Formula & Symmetry & Case & lab value & Method & Remark & Result \\
\hline
RbCdSbBr3Cl3 & P1 & +0.8% [100] uniaxial strain & - & HSE06 & - & computed minimum direct band gap 3.968 eV \\
RbLiCdS2 & P3m1 & - & - & TPSSh & - & computed minimum direct band gap 2.439 eV \\
Mg2Zn3O5 & I-4m2 & at 1.5 GPa & Zn0.6Mg0.4O (alloy, wurtzite, P63mc): optical gap = 4.35 eV (film, 298 K, approximate, excitonic absorption edge, barrier layers, optical transmittance) & r2SCAN0 & - & computed minimum direct band gap 4.202 eV \\
BaPb2 & Pnma & - & - & HSE06 & doubtful: the gap is so narrow that the bands may be crossed or inverted & computed minimum direct band gap 0.374 eV \\
anti-Ruddlesden–Popper Ca4Bi2O & - & shear strain of +2.25% between the [001] and [110] directions & - & PBE0 & - & computed minimum direct band gap 2.451 eV \\
Ge4O2SBr2 & C2/m & - & - & evGW0@r2SCAN & - & computed minimum direct band gap 1.958 eV \\
TeSe2 & C2 & +1.6% [010] uniaxial strain & - & HSE06+D3 & - & computed minimum direct band gap 1.821 eV \\
ordered Hg0.5Zn0.5Se0.5S0.5 & Cc & +1.2% [010] uniaxial strain & - & HSE06 & - & computed minimum direct band gap 1.184 eV; E_strained − E_unstrained 0.712 meV atom⁻¹; stress along the uniaxial loading direction (positive for tension) 0.788 GPa \\
NaLi2Nb3O6 & Cm & - & - & HSE06 & - & computed minimum direct band gap 2.514 eV \\
KZrF5 & Immm & -1.5% biaxial strain in the (001) plane, other dimensions held & - & r2SCAN+SOC & - & computed minimum direct band gap 6.789 eV \\
Li3TaO4 & C2/m & - & Li3TaO4 (alloy, Fm-3m): smallest direct gap = 4.95 eV (diffuse reflectance) & SCAN & - & computed minimum direct band gap 3.264 eV \\
Ga3Al4P3As4 & R3m & - & - & HSE06 & - & computed minimum direct band gap 2.051 eV \\
ordered Ba2Si0.5Ge0.5O4 & Pmn2_1 & - & - & HSE06 & - & computed minimum direct band gap 6.067 eV \\
SnGe3Si2N8 & R-3m & - & - & PBEsol & - & computed minimum direct band gap 1.245 eV \\
Cd2MgSTe2 & I-4m2 & - & - & PBEsol0 & - & computed minimum direct band gap 2.528 eV \\
I2Br & C2 & +1% [010] uniaxial strain & - & HSE06+D3 & doubtful: it relaxed to a cell whose proportions differ from the given one's by over 8% & computed minimum direct band gap 2.564 eV; E_strained − E_unstrained -0.005 meV atom⁻¹; stress along the uniaxial loading direction (positive for tension) 0.022 GPa \\
PtSBr2 & P21/m & - & - & HSE06 & - & computed minimum direct band gap 2.212 eV \\
Mg2AgGaSe4 & I-42m & +3.38% shear strain between [100] and [001] & - & LDA & - & computed minimum direct band gap 1.174 eV \\
ordered In0.25Ga0.5Al0.25As & R3m & - & - & HSE06 & - & computed minimum direct band gap 0.891 eV \\
Hg2Mg4SeTe5 & P3m1 & +1.6% [11-20] uniaxial strain, lateral dimensions fixed & - & evGW@r2SCAN & - & computed minimum direct band gap 0.810 eV \\
trigonal Se & - & -3% (0001) biaxial strain & unstrained Se (P3221): smallest direct gap = 1.95 eV (at an unstated temperature) & r2SCAN+rVV10 & - & computed minimum direct band gap 0.892 eV \\
LaAgMo2O8 & I-4 & - & - & r2SCAN+SOC & - & computed minimum direct band gap 2.714 eV \\
Zr3S4Se2 & P3m1 & - & - & LDA (VWN) & - & computed minimum direct band gap 0.949 eV \\
InAlSTe & Pm & +0.5% biaxial strain in the (001) plane & - & HLE17 & - & computed minimum direct band gap 1.744 eV \\